{"compound": "Bi8Ge3O18", "space_group": "P1", "method": "r²SCAN", "shear modulus [GPa]": 11, "elastic modulus [GPa]": 31}
{"compound": "Li1 O6 Rh3", "space_group": "C2/m, monoclinic", "method": "r²SCAN", "shear modulus [GPa]": 29, "elastic modulus [GPa]": 78}
{"compound": "Ba1 Be13", "space_group": "Fm-3c, cubic", "method": "r²SCAN", "shear modulus [GPa]": 99, "elastic modulus [GPa]": 217}
{"compound": "theta-CuAl2", "method": "r²SCAN", "shear modulus [GPa]": 43, "elastic modulus [GPa]": 114, "measured": "shear modulus = 41.4 GPa (4.2 K, ultrasonic pulse-echo), Young's modulus = 109.9 GPa (theta phase, 4.2 K, pulse-echo-overlap ultrasound)"}
{"compound": "Ti4Sb2Se3S8", "space_group": "P-1", "method": "r2SCAN+rVV10", "shear modulus [GPa]": 14, "elastic modulus [GPa]": 37}
{"compound": "CsTb7Ni4Cu12Si14Bi2", "space_group": "P4/mmm", "method": "r²SCAN", "shear modulus [GPa]": 54, "elastic modulus [GPa]": 134}
{"compound": "Ba2 Ca1 Sn1 Te4", "space_group": "R-3m, rhombohedral", "method": "r²SCAN", "shear modulus [GPa]": 20, "elastic modulus [GPa]": 51}
{"compound": "As2 S2 Sr3 Zn2", "space_group": "C2/c, monoclinic", "method": "r2SCAN+rVV10", "shear modulus [GPa]": 31, "elastic modulus [GPa]": 78}
{"compound": "Al1 Cu1 P4 Si2", "space_group": "I-4, tetragonal", "method": "r2SCAN+rVV10", "shear modulus [GPa]": 62, "elastic modulus [GPa]": 156}
{"compound": "B12 Ti7 Tl2", "space_group": "P-6m2, hexagonal", "method": "r²SCAN", "shear modulus [GPa]": 135, "elastic modulus [GPa]": 327}
{"compound": "Ca1 Lu2 S5 Se1 Zr1", "space_group": "P1, triclinic", "method": "r2SCAN+rVV10", "shear modulus [GPa]": 31, "elastic modulus [GPa]": 81}
{"compound": "Ni2Pd6CuAu3Al6", "space_group": "Amm2", "method": "r²SCAN", "shear modulus [GPa]": 48, "elastic modulus [GPa]": 132}
{"compound": "Co1 Si1 V1", "space_group": "Pnma, orthorhombic", "method": "r²SCAN", "shear modulus [GPa]": 122, "elastic modulus [GPa]": 302}
{"compound": "B3 Mg1 Sc1", "space_group": "R-3m, rhombohedral", "method": "r2SCAN+rVV10", "shear modulus [GPa]": 93, "elastic modulus [GPa]": 228}
{"compound": "Cs3 I5 Mg1", "space_group": "I4/mcm, tetragonal", "method": "r2SCAN+rVV10", "shear modulus [GPa]": 7, "elastic modulus [GPa]": 17}
{"compound": "perovskite GdRhO3", "method": "r²SCAN", "shear modulus [GPa]": 75, "elastic modulus [GPa]": 201}
{"compound": "Lu3Bi5O12", "space_group": "I-43m", "method": "r²SCAN", "shear modulus [GPa]": 42, "elastic modulus [GPa]": 106}
{"compound": "Pd6 Sn1 Y1", "space_group": "Fm-3m, cubic", "method": "GGA-PBEsol", "shear modulus [GPa]": 64, "elastic modulus [GPa]": 169}
{"compound": "Al1 Mo6 S18 V3", "space_group": "P63/mmc, hexagonal", "method": "r²SCAN", "shear modulus [GPa]": 47, "elastic modulus [GPa]": 115}
{"compound": "Na2 Os4 P2 Si2 Th1", "space_group": "I4/mmm, tetragonal", "method": "r²SCAN", "shear modulus [GPa]": 59, "elastic modulus [GPa]": 151}
{"compound": "HgCdTe2", "space_group": "P42/m", "method": "r2SCAN+rVV10", "shear modulus [GPa]": 7, "elastic modulus [GPa]": 18}
{"compound": "C6 Mo1 Sb2 Ti8", "space_group": "Cm, monoclinic", "method": "GGA-PBEsol", "shear modulus [GPa]": 100, "elastic modulus [GPa]": 250}
{"compound": "Hf4 Ru5 Si1", "space_group": "P4/mmm, tetragonal", "method": "r²SCAN", "shear modulus [GPa]": 101, "elastic modulus [GPa]": 263}
{"compound": "BeGa2SiN4", "space_group": "I-4", "method": "r²SCAN", "shear modulus [GPa]": 145, "elastic modulus [GPa]": 355}